DFT results

rhombohedral GaCuF₆ (space group R3̄) | r²SCAN | average volume per atom 11.1 Å³ per atom
Tm3Mg (space group Fm-3m) | GGA-PBE | average volume per atom 28.3 Å³ per atom
rhombohedral Ni₄AgO₅ (space group R3̄m) | r²SCAN | average volume per atom 10.0 Å³ per atom
hexagonal FeMnLi₁₀N₄ (space group P6/mmm) | r²SCAN | average volume per atom 10.9 Å³ per atom
triclinic Nb₂ZrBr₆ (space group P1̄), no spin | r²SCAN+D4 | average volume per atom 26.8 Å³ per atom
orthorhombic SnLa₂Te₃ (space group Pccm) | HSEsol | average volume per atom 30.4 Å³ per atom
tetragonal Al₂ZrSi (space group I4/mmm) | GGA-PBE | average volume per atom 16.9 Å³ per atom
triclinic LiMn₂O₆P (space group P1̄) | r²SCAN+U | average volume per atom 10.2 Å³ per atom
monoclinic CrF₂ (space group P2₁/c) | r²SCANh | average volume per atom 13.0 Å³ per atom [measured: volume = 12.96 Å³/atom (diffraction)]
Rb3TiS3Br (space group P21), no spin | r²SCAN+rVV10 | average volume per atom 31.2 Å³ per atom
Mn2ClF3 (space group Imm2) | r²SCAN+U | average volume per atom 15.6 Å³ per atom
hexagonal Mn₂Ge (space group P6₃/mmc) | r²SCAN | average volume per atom 14.7 Å³ per atom